First-principles data

Cd3ZnSSe3 [Amm2], Sb substituting for Zn, 1 in 4 by r²SCAN → computed widest DOS gap near the Fermi level EF 1.052 eV, computed E_LUMO − E_HOMO 0.000 eV
Y5Co2Pt [No. 69], point defect Ni_{Co}, 1 in 8 by r²SCAN (remark: doubtful: it includes the strain energy of another functional's geometry) → ΔE_sub -0.56 eV
Sc10FeRu [No. 2] by HISS → mean atomic volume 22.2 Å^3/atom
LiGeSe2 [No. 2], point defect Te_{Se} (site 3 of 6), 1 in 24 by HSE → computed widest DOS gap near the Fermi level EF 1.800 eV, computed E_LUMO − E_HOMO 1.800 eV [experimental value: undoped LiGeSe2 (P-1): band gap = 2.08 eV (UV-visible-NIR diffuse reflectance)]
PdNi2Sn4 [C2/m], (001) surface, 10.1 Å film by PET-OMat-S (machine-learned potential) → γ_surf 0.84 J/m^2
Cd6ZnS4Se3 [No. 160], neutral point defect V_{Se} (site 3 of 3), 42-atom cell, from the pure elements by GGA-PBEsol → E_form 2.47 eV
TiHf5C5N [P2/m], neutral H interstitial, 24-atom cell, from the pure elements by r2SCAN+SOC (remark: doubtful: it includes the strain energy of another functional's geometry) → E_form 1.16 eV
Mg5Zn(11-20) surface [No. 187], 6.3 Å film by HSE → electron work function 3.33 eV
MgSc2Hf(10-10) surface [No. 166], 5.5 Å film by HSE12 (remark: doubtful: it includes the strain energy of another functional's geometry) → γ_surf 1.35 J/m^2
Ga3N2P [No. 146], point defect Mn_{Ga} (next to 3 N and 1 P), 1 in 24 by HSE → lattice parameter along the a axis 5.927 Å, lattice parameter c 16.62 Å, average distance from the impurity site to the 4 nearest atoms 2.226 Å, relative change in volume per atom -0.110 %
AgTeI [C2/m] by TM → mh* (harmonic average over directions) 2.053 mₑ
CrIr3 [No. 221], vanadium replacing Ir, 1 in 24 by r²SCAN → DOS near EF (about ±0.4 eV) 0.727 states/eV per atom, spin polarization near the Fermi level 29.14 %, total spin moment ms of the cell 12.49 μ_B, largest local magnetic moment (spin contribution) 2.494 μ_B